r2SCAN run on YTlI4 [C2/c] finished: theoretical E_gap = 3.09 eV
HSE06 run on IrSbTe [P213] finished: theoretical E_gap = 1.26 eV
PBE run on Mn2TiGe2 [I4/mmm] finished: theoretical E_gap = 0.00 eV
r²SCAN+rVV10 run on MnKAs [P4/nmm] finished: theoretical E_gap = 1.33 eV
HSE06 run on AlCuSiTe4 [I-4] finished: theoretical E_gap = 1.10 eV
HSE06 run on InSc2CuS4 [Cmcm] finished: theoretical E_gap = 0.64 eV
PBE run on OsTi2Si [F-43m] finished: theoretical E_gap = 0.00 eV
PBE run on VFeP [Pnma] finished: theoretical E_gap = 0.00 eV
HSE06 run on GaLaO3 [Imma] finished: theoretical E_gap = 5.20 eV; vs measured: GaLaO3 (Pnma): band gap 4.4 eV
PBE run on La2Te3 [Fddd], without spin polarization finished: theoretical E_gap = 1.27 eV; vs measured: La2Te3 (I-43d): band gap 1.4 eV
HSE06 run on SrLu2Te4 [C2/m] finished: theoretical E_gap = 1.58 eV
an optimally tuned hybrid with spin-orbit coupling run on MgBe2As2 [P-3m1] finished: theoretical E_gap = 1.02 eV
r2SCAN run on V2GdB6 [P6/mmm] finished: theoretical E_gap = 0.00 eV
HSE06 run on TlPaS3 [Pm-3m] finished: theoretical E_gap = 2.19 eV
r2SCAN run on Cu2CaO4 [P-1] finished: theoretical E_gap = 0.60 eV
DD-r²SCANH with spin-orbit coupling run on ReNbLa2N6 [R3] finished: theoretical E_gap = 1.57 eV
r²SCAN+U run on ReNiBiO6 [P312] finished: theoretical E_gap = 0.78 eV
GW (G₀W₀@HSE06) run on LaCrO4F [Pnma], start: HSE06 finished: theoretical E_gap = 5.33 eV
HSE06 run on BeZn3S4 [I-42m] finished: theoretical E_gap = 4.06 eV
r²SCANh run on CoLaO2 [R-3m] finished: theoretical E_gap = 2.12 eV
r2SCAN run on BaCaPt [Pnma] finished: theoretical E_gap = 0.00 eV
HSE06+D3 run on MnZnS2 [P3m1] finished: theoretical E_gap = 3.36 eV
r2SCAN run on Rb3Fe2S4 [P21/m] finished: theoretical E_gap = 1.46 eV
HSEsol run on ZrIBr2 [C2/m] finished: theoretical E_gap = 1.10 eV